DFT results

Within r2SCAN+rVV10, C18H16O4 (P21) is found to have an average volume per atom of 9.2 Å³/atom. Within r2SCAN+rVV10, C8H14O12Sr2 (P21/c) is found to have an average volume per atom of 9.3 Å³/atom. tetragonal SrRuSi (P4/nmm) was studied in r2SCAN, where its average volume per atom equals 25.5 Å³/atom. trigonal Ti3VIr2 (P-3m1) was studied in r2SCAN, where its average volume per atom equals 14.8 Å³/atom. monoclinic Cu3Fe2(SeO3)6 (P21/c) was studied in r2SCAN+U, where its average volume per atom equals 13.4 Å³/atom. Experiment gives it a volume of 13.42 Å³/atom (293 K, diffraction). Within r2SCAN, rhombohedral Ti6ZnC (R-3) is found to have an average volume per atom of 15.5 Å³/atom. VRh6Pt5 (Cmmm) was studied in r2SCAN, where its average volume per atom equals 14.2 Å³/atom. trigonal Y2SnI2 (P-3m1) was studied in r2SCAN+rVV10, where its average volume per atom equals 35.2 Å³/atom.